Calculated properties

CuAu-ordered GaAlAs2 in P-4m2, -2% biaxial strain in the (001) plane by PET-OMat-S (machine-learned potential) (remark: without LO-TO splitting) => ω_max(Γ) 369 cm⁻¹
TiNbN2 in P3m1 by MACE-MPA-0 (machine-learned potential) (remark: without LO-TO splitting) => ω_max(Γ) 573 cm⁻¹
GaAl2Sb3 in Imm2 by r2SCAN (remark: without LO-TO splitting) => ω_max(Γ) 316 cm⁻¹
zinc-blende ZnS in F-43m by BLYP (remark: without LO-TO splitting) => ω_max(Γ) 243 cm⁻¹; vs observed: highest zone-centre phonon 277 cm⁻¹ (Raman scattering at room temperature)
Sn3N4 in I-43d by LDA (remark: without LO-TO splitting) => ω_max(Γ) 733 cm⁻¹
Pb2SSe in Pmmn, on the lattice of Sn2SSe by PBEsol (remark: without LO-TO splitting) => ω_max(Γ) 215 cm⁻¹
NiRu2HfSi4 in Pm, No. 6 by PET-OMat-S (machine-learned potential) (remark: without LO-TO splitting) => ω_max(Γ) 444 cm⁻¹
SiGe5 in I-4m2, at 3 GPa by GFN1-xTB (tight binding) (remark: without LO-TO splitting) => ω_max(Γ) 340 cm⁻¹
Ru3VZr2Si3 in Amm2, No. 38 by MACE-MPA-0 (machine-learned potential) (remark: without LO-TO splitting) => ω_max(Γ) 405 cm⁻¹
NbTiSiGe in Pmmm, No. 47 by PET-OMat-S (machine-learned potential) (remark: without LO-TO splitting) => ω_max(Γ) 358 cm⁻¹
L12 Pd3La, -3% biaxial (001) strain at constant perpendicular cell length by PET-MAD-S 1.6 (machine-learned potential) (remark: without LO-TO splitting) => ω_max(Γ) 178 cm⁻¹
Al3Ga5Te8 in P3m1, No. 156 by PET-MAD-S 1.6+D3(BJ) (machine-learned potential) (remark: without LO-TO splitting) => ω_max(Γ) 393 cm⁻¹
La2FeAlO6 in P4/mmm by PET-OMat-S (machine-learned potential) (remark: without LO-TO splitting) => ω_max(Γ) 679 cm⁻¹
Zn2SSe in P-4m2, No. 115, +1.5% biaxial (110) strain at constant perpendicular cell length by PBE (remark: without LO-TO splitting) => ω_max(Γ) 259 cm⁻¹
TiO2 in C222_1, No. 20 by rigid-ion Morse (force field) (remark: without LO-TO splitting) => ω_max(Γ) 984 cm⁻¹; vs observed: TiO2 (rutile, P42/mnm): highest zone-centre phonon 826 cm⁻¹ (Raman-active B2g mode)
β-Ge3N4 in P6_3/m, No. 176 by PET-MAD-S 1.6 (machine-learned potential) (remark: without LO-TO splitting) => ω_max(Γ) 899 cm⁻¹; vs observed: Ge3N4 (Fd-3m): highest zone-centre phonon 854 cm⁻¹ (polycrystal, Raman)
TaP in P-6m2, on the lattice of MoP by PBE (remark: without LO-TO splitting) => ω_max(Γ) 411 cm⁻¹; vs observed: unstrained TaP (I41md): highest zone-centre phonon 411 cm⁻¹ (single crystal, Raman at room temperature)
Sc2InGaO6 in R3 by PBEsol (remark: without LO-TO splitting) => ω_max(Γ) 637 cm⁻¹
Nb2W3 in C2/m, No. 12 by PET-MAD-S 1.6 (machine-learned potential) (remark: without LO-TO splitting) => ω_max(Γ) 209 cm⁻¹
CrNbO2S2 in Cmmm by MACE-MPA-0 (machine-learned potential) (remark: without LO-TO splitting) => ω_max(Γ) 698 cm⁻¹
wurtzite CdS, under +6.75% shear between [11-20] and [0001] by r2SCAN (remark: without LO-TO splitting) => ω_max(Γ) 294 cm⁻¹; vs observed: CdS (F-43m): highest zone-centre phonon 246 cm⁻¹ (film, 4.1 nm, 100 K, in situ resonant Raman)
RbBiO2 in R-3m by SevenNet-l3i5 (machine-learned potential) (remark: without LO-TO splitting) => ω_max(Γ) 371 cm⁻¹
B2 RuTa in Pm-3m by MACE-MPA-0 (machine-learned potential) (remark: without LO-TO splitting) => ω_max(Γ) 113 cm⁻¹
ScYO3 in R32 by PBE (remark: without LO-TO splitting) => ω_max(Γ) 589 cm⁻¹